MoWS2Se2 [P-6m2, No. 187], -4.5% biaxial strain in (0001), no Poisson relaxation | LDA | computed direct band gap 1.215 eV; vs experimental value: MoWS2Se2 (alloy, P63/mmc): optical gap 1.74 eV (nanostructure, UV-Vis absorbance)
SnTaSe4 [P-3m1, No. 164], +1.5% (0001) biaxial strain | PBE+D3(BJ) | volume 23.8 Å³ per atom
SiO2 [P6322] | r2SCAN (remark: doubtful) | harmonic mean of the directional hole effective masses 1.685 m0
Co2FeMn [I-4m2, No. 119] | MEAM (force field) (remark: not the ground state) | arithmetic mean of the Voigt and Reuss shear moduli 66.00 GPa | VRH-averaged elastic modulus E 177.8 GPa | c11 250.4 GPa | c12 173.2 GPa | c13 163.4 GPa | c33 238.8 GPa
InNiPtMn [F-43m, No. 216] | PBE | magnetization M 1.06 μ_B/atom
PbGe2Te3 [Immm, No. 71] | HSE06@PBE | computed band gap Eg 0.82 eV
SnZnSc2O6 [P-6m2, No. 187] | MACE-MPA-0 (machine-learned potential) | lowest optical phonon frequency at Γ (imaginary shown as negative) -60.59 1/cm
GaAlYLaO6 [R3, No. 146], -3% (0001) biaxial strain | r2SCAN | harmonic mean of the directional hole effective masses 1.595 m0
MoWS4 [C2/m, No. 12], 6 GPa | PBE+D3(BJ) | harmonic mean of the directional hole effective masses 0.534 m0
SnSi4Ge5 [I-4, No. 82], +1.6% axial strain in the [001] direction | HSE06@PBE | computed direct band gap 1.642 eV
Heusler Co2MoGe | PBEsol | lowest optical phonon frequency at Γ (imaginary shown as negative) -71.04 1/cm
Zr2S3Se [P3m1, No. 156] | r2SCAN+rVV10 | computed band gap Eg 0.23 eV
NiSi2 [I4/mmm] | PBE | ΔEf 0.03 eV/atom; vs experimental value: NiSi2 (Fm-3m): formation enthalpy -86.5 kJ/mol (298 K)
GaCuI4 [I-4, No. 82], +0.75% (001) biaxial strain | PBE | elastic strain energy 0.335 meV per atom | avg. in-plane stress (+ = tension) 0.043 GPa
InCdHg4Sr2 [R-3m, No. 166], +1.6% axial strain in the [1-100] direction | vdW-DF-cx | computed band gap Eg 0.00 eV
SnGeSi6 [R3m], at 3 GPa | r2SCAN | volume 21.4 Å³ per atom